Simulation summary

Q: What does r²SCAN give for orthorhombic SrZn$_{2}$O$_{3}$ [Cmc2$_{1}$, #36] (temperature: 300)?
A: The lattice thermal conductivity along the most conductive direction at 300 K (BTE, r2SCAN) is 5.22 W/m·K, the direction-averaged phonon thermal conductivity of the isotopically pure crystal at 300 K from the Boltzmann transport equation with r2SCAN is 4.56 W/m·K, the four-phonon contribution to the total scattering rate of heat-carrying phonons at 300 K (BTE, r2SCAN) is 8.9 %, the phonon MFP at 50% of cumulative κ$_{L}$ at 300 K from the Boltzmann transport equation with r2SCAN is 14.9 nm, the r2SCAN-BTE κ$_{l}$ ∥ a at 300 K is 3.51 W/m·K and the r2SCAN lattice thermal conductivity κ$_{L}$ in the b direction at 300 K from the phonon Boltzmann equation is 4.79 W/m·K.

Task: estimate the r²SCAN result for tetragonal Ti$_{2}$ON [P4/mmm, #123].
Answer: atomic volume 9.6 A^3/atom

Q: What does r²SCAN+rVV10 give for the orthorhombic Li$_{2}$SrBr$_{4}$(100) surface [Pnma, #62]?
A: The surface energy is 0.31 J/m^2.

Task: estimate the HSE06 result for KTP-type CsTiO(AsO$_{4}$).
Answer: atomic volume 15.5 A^3/atom
As measured, CsTiO(AsO4) (Pna21) has a volume of 15.47 Å³/atom (297 K, diffraction).

Q: What does HSE06 give for cubic In$_{4}$Sb$_{3}$P [P-43m, #215]?
A: The calculated min. direct gap is 0.38 eV and the calculated E$_{gap}$ with SO coupling is 0.17 eV.

Q: What does r²SCAN give for tetragonal Fe$_{5}$IrSi$_{2}$ [P-4m2, #115]?
A: The largest atomic magnetic moment is 2.82 μ_B, the net magnetization is 1.46 T and the energy gain of the FM state over the most stable alternative spin configuration is 53 meV per magnetic atom.

Q: What does r²SCAN give for tetragonal Cu$_{2}$InSn$_{2}$ [P4/nmm, #129]?
A: The mass density is 7.61 g/cm^3, the E$_{compound}$ − E$_{competing}$ phases is 215 meV atom⁻¹, the cohesive energy per atom is 3.13 eV/atom and the electronic density of states at the Fermi level N(E$_{F}$) is 0.40 per eV per atom.

Task: estimate the Boltzmann equation in the hybrid HSE06 result for MgZn3Se4 [I-42m] (temperature: 300, grain: 1).
Answer: mean phonon thermal conductivity at 300 K from Boltzmann transport with the HSE06 hybrid functional 12.90 W/m·K, lattice contribution to the thermal conductivity at 300 K, minimized over direction (Boltzmann equation, HSE06 hybrid functional) 12.89 W/m·K, κ$_{L}$ anisotropy (max/min) at 300 K from the HSE06 phonon BTE 1.00, mean frequency-normalised phonon linewidth at 300 K from HSE06 Boltzmann transport 0.80 %, relative coherence contribution to the lattice thermal conductivity at 300 K (BTE, HSE06) 1.00 % and direction-averaged κ$_{L}$ for 1 nm grains at 300 K from the HSE06 phonon BTE 0.450 W/m·K

Q: What does r²SCAN give for the orthorhombic BaTa$_{2}$O$_{6}$(010) surface [Pbam, #55]?
A: The surface energy is 0.90 J/m^2.

Task: estimate the HSE06, on the structure from r²SCAN+U, of the electrons alone, at long wavelengths result for β-Ni$_{2}$P$_{2}$O$_{7}$.
Answer: n$_{max}$ − n$_{min}$ 0.026 and optical index n 1.762

Task: estimate the r²SCAN, harmonic result for tetragonal WRh$_{2}$Zn [P4/mmm, #123].
Answer: lowest zone-center optical phonon frequency from r2SCAN (imaginary modes shown as negative) 138 1/cm, highest Γ-point phonon frequency without LO-TO splitting (r2SCAN) 229 1/cm, r2SCAN frequency of the softest cell-doubling mode (imaginary shown as negative) 63 1/cm, frequency of the most unstable phonon mode from r2SCAN (negative, or 0 if all modes are stable) 0 1/cm, maximum phonon wavenumber at the r2SCAN level 256 1/cm and r²SCAN mean phonon frequency 167 1/cm

Task: estimate the Boltzmann equation in the hybrid HSE06, with Sc's mass set to 175 result for wolframite-type ScNbO4 [P2/c] (temperature: 300, mass of: Sc, mass: 175.0).
Answer: off-diagonal share of the phonon thermal conductivity at 300 K in an HSE06 BTE calculation with the mass of one atomic species changed 4.97 %, four-phonon scattering fraction for heat-carrying phonons at 300 K (BTE, HSE06, one element's mass changed) 4.5 %, Λ$_{50}$% of κ$_{L}$ accumulation (300 K, BTE, HSE06, one element's mass changed) 32.5 nm, a-axis lattice thermal conductivity at 300 K (BTE, HSE06, atomic mass of one element modified) 7.72 W/m·K, BTE-calculated LTC along the b axis at 300 K using the HSE06 hybrid functional with one element assigned a different mass 4.64 W/m·K and c-axis κ$_{L}$ at 300 K (HSE06, phonon BTE, one element's mass modified) 9.48 W/m·K

Q: What does r²SCAN give for the (11-20) surface of Cd3Te2S [P3m1]?
A: The surface energy is 0.24 J/m^2.

Q: What does HSE06 give for orthorhombic Na$_{2}$SiSe$_{3}$ [Cmc2$_{1}$, #36]?
A: The calculated min. direct gap is 3.37 eV.

Q: What does Boltzmann equation in r²SCAN+U, with Si's mass set to 72.6 give for Ni$_{2}$SiO$_{4}$ spinel (temperature: 300, mass of: Si, mass: 72.6) (remark: without scattering by spins)?
A: The orientation-averaged phonon thermal conductivity at 300 K from the Boltzmann transport equation using r²SCAN+U and a modified mass for one element is 29.74 W/m·K, the phonon thermal conductivity κ$_{ph}$ in the best heat-conducting direction at 300 K with the mass of one atomic species altered (Boltzmann transport, r2SCAN with a Hubbard U correction) is 29.74 W/m·K, the lattice thermal conductivity along the least conductive direction at 300 K (BTE, r2SCAN+U, atomic mass of one element modified) is 29.74 W/m·K, the lattice thermal conductivity anisotropy ratio κ$_{max}$/κ$_{min}$ at 300 K (BTE, r2SCAN+U, one element's mass changed) is 1.00, the r2SCAN+U BTE mean phonon thermal conductivity κ$_{ph}$ at 300 K with no isotope disorder and the mass of one element substituted is 30.44 W/m·K and the r²SCAN+U phonon BTE thermal conductivity in the a direction at 300 K with a modified mass for one atomic species is 29.74 W/m·K.

Q: What does r²SCAN give for tetragonal Ti$_{3}$Pd$_{4}$ [I4/mmm, #139]?
A: The ΔH$_{f}$ is -0.58 eV/atom.

Task: estimate the r²SCAN+U result for normal spinel CoGa$_{2}$O$_{4}$.
Answer: Λ$_{50}$ (r2SCAN+U phonon BTE, 300 K) 183.7 nm and Γ$_{4ph}$/Γ$_{total}$ of heat-carrying phonons at 300 K (r2SCAN+U, BTE) 3.7 %

Task: estimate the r²SCANh result for trigonal Sr$_{3}$Ga$_{3}$TaSi$_{2}$O$_{14}$ [P321, #150].
Answer: magnetization M 0.00 μB per atom

Q: What does r²SCAN give for schiavinatoite (NbBO$_{4}$)?
A: The atomic volume is 8.9 A^3/atom.
In experiments on it, the volume is 8.81 Å³/atom (diffraction).

Q: What does r²SCAN give for orthorhombic Be$_{2}$PN$_{3}$ [Cmc2$_{1}$, #36]?
A: The magnetization M is 0.00 μB per atom.

Q: What does r²SCAN, of the electrons alone, at long wavelengths give for tetragonal Cd$_{5}$OS$_{4}$ [I-4, #82]?
A: The n$_{max}$ − n$_{min}$ is 0.005 and the optical index n is 2.389.

Q: What does HSE06 give for monoclinic Ag$_{2}$CdGeSe$_{4}$ [Pc, #7]?
A: The calculated min. direct gap is 1.27 eV.

Task: estimate the TASK result for NaGaTe2 [I4/mcm, tetragonal].
Answer: excess of the minimum direct energy gap over E$_{g}$ (DFT, TASK functional) 0.18 eV

Q: What does r²SCAN+rVV10 give for γ-CsPbI3 [Pnma]?
A: The atomic volume is 46.7 A^3/atom.
In the lab, CsPbI3 (Pnma) shows a volume of 44.39 Å³/atom (293 K, diffraction).